Calculated properties

| Formula | Space group | Case | Functional | Remark | Result | expt. |
|---|---|---|---|---|---|---|
| GeSb2Se2Te2 | R3m | sheet, 1 layer | LDA | - | cleavage energy 0.45 J/m2 | - |
| Ga2Al2Sb3As | R3m | - | PBE | - | bulk modulus 50 GPa | - |
| Sr2CaO3 | P-3m1 | N substituting for O (next to 3 Ca and 3 Sr), under -2.4% of biaxial strain in the (0001) plane ({111} on the underlying cubic axes), 16.7% N | rSCAN | - | net spin moment of the cell 1 μB; largest spin moment on one atom 0.685 μB | - |
| monoclinic In4As3Sb | Cm, No. 8 | neutral H interstitial defect, 32-atom cell, from the pure elements | PET-OMat-S (machine-learned potential) | - | formation energy 0.76 eV | - |
| monoclinic ZrO2(010) surface | - | 10.5 Å film | HSE06@PBE | - | calculated smallest direct gap 3.517 eV | bulk ZrO2 (monoclinic, P21/c): smallest direct gap 5.3 eV (electron energy loss spectroscopy) |
| tetragonal Mg4TeSSe2 | I-42m, No. 121 | - | PBE | - | mean electron effective mass 0.18 m_e | - |
| tetragonal In2AsN | P-4m2, No. 115 | - | PBE | - | density 5.982 g/cm³; mean distance to the nearest neighbour 2.360 Å; mean distance from N to its 4 nearest neighbours 2.278 Å; mean distance from As to its 4 nearest neighbours 2.604 Å | - |
| orthorhombic Si2GeN4 | Imma, No. 74 | - | r²SCANh | - | calculated widest gap near the Fermi level 3.038 eV; calculated gap between filled and empty levels 3.038 eV | - |
| MoFe2B4 | Immm | (001) surface, 18.8 Å film | optB86b-vdW | - | density of states within about 0.2 eV of the Fermi level 0.525 states/eV per atom; spin polarisation near the Fermi level -52.82 %; largest spin moment on one atom 1.621 μB | - |
| Sn2Ge2Te3S3 | P21 | - | rVV10 | - | volume 30.2 Å³/atom | - |
| orthorhombic Zn3S2Se(010) surface | Imm2, No. 44 | 5.8 Å film | optB88-vdW | - | ionization energy 5.90 eV | - |
| monoclinic SiS2O6 | P2_1/c, No. 14 | - | SevenNet-l3i5 (machine-learned potential) | - | elastic Debye temperature 477.3 K | - |
| orthorhombic TaNiSi2(100) surface | Pmn2_1, No. 31 | 4.1 Å film | PBEsol | - | work function 4.34 eV | - |
| HfNbCN | R3m | neutral N vacancy, 28-atom cell | PBEsol | - | density of states within about 0.4 eV of the Fermi level 0.344 states/eV per atom | - |
| Ga2AlNP2 | Imm2 | - | PBE0@PBE | - | calculated band gap 1.72 eV | - |
| tetragonal BN | I-4m2, No. 119 | neutral missing B atom, under -2% of biaxial strain in the (001) plane, 32-atom cell | PBE | - | net spin moment of the cell 3 μB; largest spin moment on one atom 0.360 μB | - |
| monoclinic La2YScO6 | Cm, No. 8 | - | LDA | - | lattice constant a 13.03 Å; lattice constant b 3.742 Å; lattice constant c 6.335 Å; density 6.192 g/cm³; mean distance to the nearest neighbour 2.178 Å; β of the conventional cell 118.2 ° | - |
| hexagonal MoNbS4 | P-6m2, No. 187 | neutral missing S atom (next to 3 Nb), 24-atom cell, from the pure elements | PBE+D3(BJ) | - | formation energy 2.79 eV | - |
| monoclinic Ag2CuSn(010) surface | P2_1/m, No. 11 | 9.3 Å film | r2SCAN | doubtful: it includes the strain energy of another functional's geometry | surface energy 0.76 J/m2 | - |
| LiMnAs | P4/nmm | Sn substituting for As, 25% Sn | revPBE | not the ground state | density of states within about 0.4 eV of the Fermi level 0.509 states/eV per atom; spin polarisation near the Fermi level -16.06 %; net spin moment of the cell 8.83 μB; largest spin moment on one atom 2.195 μB | - |
| marcasite FeTe2 | Pnnm | Sb substituting for Te, 1 in 16 | PBEsol | - | density of states within about 0.4 eV of the Fermi level 0.396 states/eV per atom | - |
| NiAl2 | Immm | (001) surface, 12.0 Å film | r2SCAN | - | density of states within about 0.2 eV of the Fermi level 0.459 states/eV per atom | - |
| monoclinic Bi2Sb2STeSe4 | Pm, No. 6 | freestanding sheet, 1 layer | LDA | doubtful | electron affinity 5.05 eV | - |
| Pt2CdSn | P-6m2 | (11-20) surface, 6.2 Å film | PBE | - | mean distance to the nearest neighbour 2.711 Å; distance between the film's outermost nuclei 4.113 Å; shortest distance between two atoms 2.685 Å | - |